First-principles data

* Co1 Cu3 (space group I4/mmm): DFT-PBE computed band gap 0.00 eV
* α-quartz SiO2: hybrid DFT (HSE06) computed band gap 7.52 eV [experiment: band gap 9.0 eV (quartz, approximate)]
* Ge2 Hf1 O6 Ti1 (space group P4/mmm), on the lattice of Sn2HfTiO6: PW91 computed band gap 1.12 eV
* La1 Li1 O7 V2 (space group I-4m2), +3% uniaxial strain along [110], other dimensions held: DFT-PBEsol computed band gap 0.25 eV
* zinc blende CdS, -0.75% biaxial strain in the (110) plane: GLLB-SC computed band gap 2.35 eV [experiment: unstrained CdS (sphalerite, F-43m): band gap 2.42 eV (298 K)]
* ScNbO4 (space group P-4m2), on the lattice of AlNbO4: DFT (r2SCAN) computed band gap 2.25 eV [experiment: ScNbO4 (P2/c): optical gap 4.8 eV (from a fit with excitons, not a Tauc plot, at room temperature, by diffuse reflectance, on a powder)]
* B6 Sb1 (space group R-3m): DFT (r2SCAN) computed band gap 2.27 eV
* CdI2-type MgI2 (space group P-3m1), +2% biaxial strain in the (0001) plane, other dimensions held: hybrid DFT (HSE06) computed band gap 4.35 eV